First-principles data

Q: What does r²SCAN give for trigonal ordered Ba₁.₅Sr₀.₅PN₃ (P-3m1)?
A: The mean Bader basin volume V_Bader of Ba is 27.0 Å³, the mean Bader basin volume V_Bader of Sr is 16.3 Å³, the mean Bader basin volume V_Bader of P is 7.1 Å³ and the mean Bader basin volume V_Bader of N is 20.2 Å³.

Task: estimate the r²SCAN result for trigonal LiMnTeO₆ (P312).
Answer: Mn 3d PDOS at EF (states/eV/Mn atom) 0.68, Te 5s PDOS at EF (states/eV/Te atom) 0.003, Te 5p PDOS at EF (states/eV/Te atom) 0.015 and O 2p PDOS at EF (states/eV/O atom) 0.51

Task: estimate the r²SCAN result for cubic YScPdPt (F-43m).
Answer: unscreened free-carrier plasma energy ħω_p 5.99 eV, lowest bulk plasmon energy 11.96 eV, Q_LSP (−ε′/ε″) at 633 nm 0.56, opaque-surface solar absorptance α_sol 38 %, luminous transmittance of a 10 nm thick film 47 % and average interband ε₂ between 800 and 2500 nm 17

Task: estimate the r²SCAN result for tetragonal TiAgAl₂ (P4/mmm).
Answer: ρλ figure of merit along the worst transport axis 16.6 ×10⁻¹⁶ Ω m²

Q: What does r²SCAN give for Hf2ZrTiN (P4/mmm)?
A: The average interband ε₂ between 800 and 2500 nm is 33.

Q: What does r²SCAN give for monoclinic Y₃CuSi₃ (C2/m)?
A: The mean Bader basin volume V_Bader of Y is 16.3 Å³, the mean Bader basin volume V_Bader of Cu is 16.6 Å³ and the mean Bader basin volume V_Bader of Si is 24.9 Å³.

Task: estimate the r²SCAN result for Y2Sc3 (I4/mmm).
Answer: reflectance at 450 nm 44 %, reflectance at 550 nm 50 %, reflectance at 633 nm 54 % and reflectance at 650 nm 56 %

Q: What does r²SCAN give for pyrochlore KOs₂O₆?
A: The volume is 14 A^3/atom.
Measurements on it find a volume of 14.25 Å³/atom (diffraction).

Task: estimate the r²SCAN result for LiHoPtSn (F-43m).
Answer: formation energy from the elements -1.0 eV atom⁻¹

Task: estimate the r²SCAN shifted to the HSE06 gap result for tetragonal NaGdOSe (I-4m2).
Answer: refractive index in the long-wavelength limit 2.14, high-frequency relative permittivity 4.57, refractive index at 589 nm 2.24, birefringence in the long-wavelength limit 0.015, birefringence at 589 nm 0.038 and Abbe value 13

Q: What does r²SCAN give for cubic MgPdPtIn (F-43m)?
A: The first-neighbor distance r(Mg–Pd) is 2.78 Å, the first-neighbor distance r(Mg–Pt) is 2.78 Å and the first-neighbor distance r(Pd–In) is 2.78 Å.

Q: What does r²SCAN give for orthorhombic TiFeSi (Pnma)?
A: The electron occupation of the 3d subshell per titanium atom is 3.0, the band center ε_3d − EF of occupied Ti states is -2.03 eV, the electron occupation of the 3d subshell per iron atom is 6.8, the band center ε_3d − EF of occupied Fe states is -2.68 eV, the electron occupation of the 3p subshell per silicon atom is 3.2 and the band center ε_3p − EF of occupied Si states is -3.65 eV.